Computed values

Calculations on tetragonal SrMoO4 with DFT-r2SCAN yield a crystallographic density D_x of 4.686 g/cm^3, an average nearest-neighbour interatomic distance of 1.909 Å, an a of 5.411 Å, a c-axis lattice parameter of 11.98 Å and a mean distance between the strontium site and the 8 closest atoms of 2.598 Å. Measurements on it find a density of 4.662 g/cm³ (298 K) and a = 5.403, c = 12.041 Å (298 K, diffraction).
With DFT-r2SCAN, we obtain for MgLaNO (space group P4/mmm) a crystallographic density D_x of 5.239 g/cm^3, an average nearest-neighbour interatomic distance of 2.336 Å, an a of 3.620 Å, a c-axis lattice parameter of 4.672 Å and a mean distance between the lanthanum site and the 6 closest atoms of 2.485 Å.
With DFT-r2SCAN, we obtain for CaSiN2 (space group I-42d) a crystallographic density D_x of 3.322 g/cm^3, an average nearest-neighbour interatomic distance of 1.922 Å, an a of 5.240 Å, a c-axis lattice parameter of 7.004 Å and a mean distance between the calcium site and the 4 closest atoms of 2.436 Å.
Calculations on Y4AlGaSi4 (space group C2/m) with DFT-r2SCAN yield a crystallographic density D_x of 4.590 g/cm^3, an average nearest-neighbour interatomic distance of 2.683 Å, an a of 7.078 Å, a b of 8.675 Å, a c-axis lattice parameter of 7.084 Å and a lattice angle β of the conventional cell of 110.1 deg.
Calculations on Ta2TiWC3 (space group R3m) with DFT-r2SCAN yield a crystallographic density D_x of 12.75 g/cm^3, an average nearest-neighbour interatomic distance of 2.150 Å, an a of 3.083 Å, a c-axis lattice parameter of 29.90 Å and a mean distance between the titanium site and the 6 closest atoms of 2.179 Å.
Calculations on Hf4GaSnN2 (space group P-6m2) with DFT-r2SCAN yield a crystallographic density D_x of 12.09 g/cm^3, an average nearest-neighbour interatomic distance of 2.421 Å, an a of 3.227 Å, a c-axis lattice parameter of 14.17 Å and a mean distance between the hafnium site and the 3 closest atoms of 2.250 Å.
With DFT-r2SCAN, we obtain for ordered Zr2Si0.5Ge0.5 (space group Imma) a crystallographic density D_x of 6.474 g/cm^3, an average nearest-neighbour interatomic distance of 2.788 Å, an a of 5.575 Å, a b of 5.576 Å, a c-axis lattice parameter of 15.37 Å and a mean distance between the silicon site and the 9 closest atoms of 2.864 Å.
With DFT-r2SCAN, we obtain for Ta2NbPt3Al6 (space group Cmmm) a crystallographic density D_x of 10.75 g/cm^3, an average nearest-neighbour interatomic distance of 2.702 Å, an a of 4.080 Å, a b of 12.17 Å, a c-axis lattice parameter of 7.480 Å and a mean nearest-neighbour (NN) distance of niobium for a coordination number of 12 of 2.882 Å.
Calculations on Mo3PtSe8 (space group R-3) with DFT-r2SCAN yield a crystallographic density D_x of 7.713 g/cm^3, an average nearest-neighbour interatomic distance of 2.563 Å, an a of 8.807 Å, a c-axis lattice parameter of 10.72 Å and a mean distance between the platinum site and the 6 closest atoms of 2.593 Å.
Calculations on Zr3Ti3AgIn (space group R3) with DFT-r2SCAN yield a crystallographic density D_x of 6.780 g/cm^3, an average nearest-neighbour interatomic distance of 2.730 Å, an a of 7.608 Å, a c-axis lattice parameter of 9.380 Å, a mean nearest-neighbour (NN) distance of zirconium for a coordination number of 14 of 3.142 Å and a mean nearest-neighbour (NN) distance of titanium for a coordination number of 14 of 3.126 Å.
Calculations on Y2Si2O7 (space group Fd-3m) with DFT-HSE06 yield a crystallographic density D_x of 5.209 g/cm^3, an average nearest-neighbour interatomic distance of 1.892 Å, an a of 9.591 Å and a mean distance between the yttrium site and the 2 closest atoms of 2.077 Å. Experiment gives Y2Si2O7 (phase not stated) a density of 4.06 g/cm³.
Calculations on Fr2Ag3Cl5 (space group C2/m) with DFT-HSE06 yield a crystallographic density D_x of 4.973 g/cm^3, an average nearest-neighbour interatomic distance of 2.820 Å, an a of 15.60 Å, a b of 4.455 Å, a c-axis lattice parameter of 9.989 Å and a lattice angle β of the conventional cell of 114.3 deg.
With DFT-HSE06, we obtain for B3AlP3As (space group Pmm2) a crystallographic density D_x of 3.365 g/cm^3, an average nearest-neighbour interatomic distance of 2.049 Å, an a of 3.357 Å, a b of 3.372 Å, a c-axis lattice parameter of 9.906 Å and a mean distance between the boron site and the 4 closest atoms of 2.019 Å.
Calculations on ordered HgS0.5Se0.5 (space group P6_3mc) with DFT-r2SCAN yield a crystallographic density D_x of 7.656 g/cm^3, an average nearest-neighbour interatomic distance of 2.592 Å, an a of 4.279 Å, a c-axis lattice parameter of 14.02 Å and a mean distance between the mercury site and the 4 closest atoms of 2.624 Å.
With DFT-r2SCAN, we obtain for V3Ru (space group Cmcm) a crystallographic density D_x of 8.011 g/cm^3, an average nearest-neighbour interatomic distance of 2.541 Å, an a of 5.969 Å, a b of 8.390 Å, a c-axis lattice parameter of 4.203 Å and a mean distance between the vanadium site and the 14 closest atoms of 2.744 Å.
With DFT-r2SCAN, we obtain for KTlHfF6 (space group P312) a crystallographic density D_x of 4.973 g/cm^3, an average nearest-neighbour interatomic distance of 2.170 Å, an a of 6.461 Å, a c-axis lattice parameter of 4.950 Å and a mean distance between the potassium site and the 6 closest atoms of 2.736 Å.
Calculations on KICl2 (space group P63/mmc) with DFT-r2SCAN yield a crystallographic density D_x of 2.355 g/cm^3, an average nearest-neighbour interatomic distance of 2.721 Å, an a of 4.978 Å, a c-axis lattice parameter of 15.57 Å and a mean distance between the potassium site and the 6 closest atoms of 3.162 Å.
Calculations on Zn3Ag3Al2 (space group P-62m) with DFT-r2SCAN yield a crystallographic density D_x of 7.387 g/cm^3, an average nearest-neighbour interatomic distance of 2.724 Å, an a of 7.303 Å, a c-axis lattice parameter of 2.792 Å and a mean distance between the zinc site and the 12 closest atoms of 2.808 Å.
With DFT-r2SCAN, we obtain for Ga2SbAs (space group I-42d) a crystallographic density D_x of 5.442 g/cm^3, an average nearest-neighbour interatomic distance of 2.514 Å, an a of 5.905 Å, a c-axis lattice parameter of 11.77 Å and a mean distance between the arsenic site and the 4 closest atoms of 2.472 Å.
With DFT-PBEsol, we obtain for CdGaSbSe (space group R3m) a crystallographic density D_x of 5.602 g/cm^3, an average nearest-neighbour interatomic distance of 2.556 Å, an a of 4.308 Å, a c-axis lattice parameter of 21.19 Å and a mean distance between the selenium site and the 4 closest atoms of 2.619 Å.
With DFT-r2SCAN, we obtain for MnReAl10 (space group Imm2) a crystallographic density D_x of 4.908 g/cm^3, an average nearest-neighbour interatomic distance of 2.630 Å, an a of 8.126 Å, a b of 9.070 Å, a c-axis lattice parameter of 4.691 Å and a mean nearest-neighbour (NN) distance of manganese for a coordination number of 12 of 2.693 Å.
Calculations on RbCsI2Se6 (space group Pm) with DFT-HSE06 yield a crystallographic density D_x of 3.970 g/cm^3, an average nearest-neighbour interatomic distance of 2.714 Å, an a of 5.800 Å, a b of 7.790 Å, a c-axis lattice parameter of 8.808 Å and a lattice angle β of the conventional cell of 96.13 deg.
Calculations on GaP with DFT-r2SCAN yield a crystallographic density D_x of 4.129 g/cm^3, an average nearest-neighbour interatomic distance of 2.361 Å, an a of 5.451 Å and a mean nearest-neighbour (NN) distance of gallium for a coordination number of 4 of 2.361 Å. Measurements on it find a density of 4138 kg/m³, or 4.138 g/cm³ (zincblende, 298 K) and a = 5.45 Å (cubic, 298 K).
With DFT-r2SCAN, we obtain for CaPtAl2 (space group R3m) a crystallographic density D_x of 5.596 g/cm^3, an average nearest-neighbour interatomic distance of 2.647 Å, an a of 4.329 Å, a c-axis lattice parameter of 15.86 Å and a mean distance between the calcium site and the 11 closest atoms of 3.269 Å.
Calculations on ordered InAs0.5Sb0.5 (space group Pmn2_1) with DFT-r2SCAN yield a crystallographic density D_x of 5.575 g/cm^3, an average nearest-neighbour interatomic distance of 2.691 Å, an a of 4.479 Å, a b of 8.981 Å, a c-axis lattice parameter of 6.313 Å and a mean distance between the indium site and the 4 closest atoms of 2.745 Å.
With DFT-r2SCAN, we obtain for Ga2AlBN4 (space group P3m1) a crystallographic density D_x of 4.932 g/cm^3, an average nearest-neighbour interatomic distance of 1.782 Å, an a of 3.035 Å, a c-axis lattice parameter of 9.848 Å and an avg. 1NN shell distance (N site) of 1.855 Å.
Calculations on Si2STe3 (space group Cm) with r²SCAN+D3(BJ) yield a crystallographic density D_x of 3.944 g/cm^3, an average nearest-neighbour interatomic distance of 2.335 Å, an a of 11.76 Å, a b of 6.164 Å, a c-axis lattice parameter of 6.462 Å and a lattice angle β of the conventional cell of 122.1 deg.
Calculations on AgLaRu2Ge2 (space group P4mm) with DFT-r2SCAN yield a crystallographic density D_x of 8.460 g/cm^3, an average nearest-neighbour interatomic distance of 2.617 Å, an a of 4.278 Å, a c-axis lattice parameter of 6.372 Å and a mean distance between the silver site and the 10 closest atoms of 3.130 Å.
With DFT-r2SCAN, we obtain for Bi2O3 (space group R-3c) (remark: doubtful) a crystallographic density D_x of 9.576 g/cm^3, an average nearest-neighbour interatomic distance of 2.244 Å, an a of 6.368 Å, a c-axis lattice parameter of 13.80 Å and a mean distance between the bismuth site and the 6 closest atoms of 2.390 Å. In experiments on Bi2O3 (monoclinic, P21/c), the density is 9200 kg/m³.
Calculations on Cd2GeSiAsP3 (space group P1) with DFT-r2SCAN yield a crystallographic density D_x of 4.553 g/cm^3, an average nearest-neighbour interatomic distance of 2.355 Å, an a of 5.763 Å, a b of 5.803 Å, a c-axis lattice parameter of 6.737 Å and a mean nearest-neighbour (NN) distance of phosphorus for a coordination number of 4 of 2.435 Å.
Calculations on Sc2TiN3 (space group Immm) with DFT-r2SCAN yield a crystallographic density D_x of 4.683 g/cm^3, an average nearest-neighbour interatomic distance of 2.171 Å, an a of 3.100 Å, a b of 4.403 Å, a c-axis lattice parameter of 9.342 Å and a mean distance between the titanium site and the 6 closest atoms of 2.163 Å.
With DFT-HSE06, we obtain for BeSiP2 (space group Pna21) a crystallographic density D_x of 2.479 g/cm^3, an average nearest-neighbour interatomic distance of 2.184 Å, an a of 6.214 Å, a b of 7.192 Å, a c-axis lattice parameter of 5.939 Å and a mean distance between the phosphorus site and the 4 closest atoms of 2.210 Å.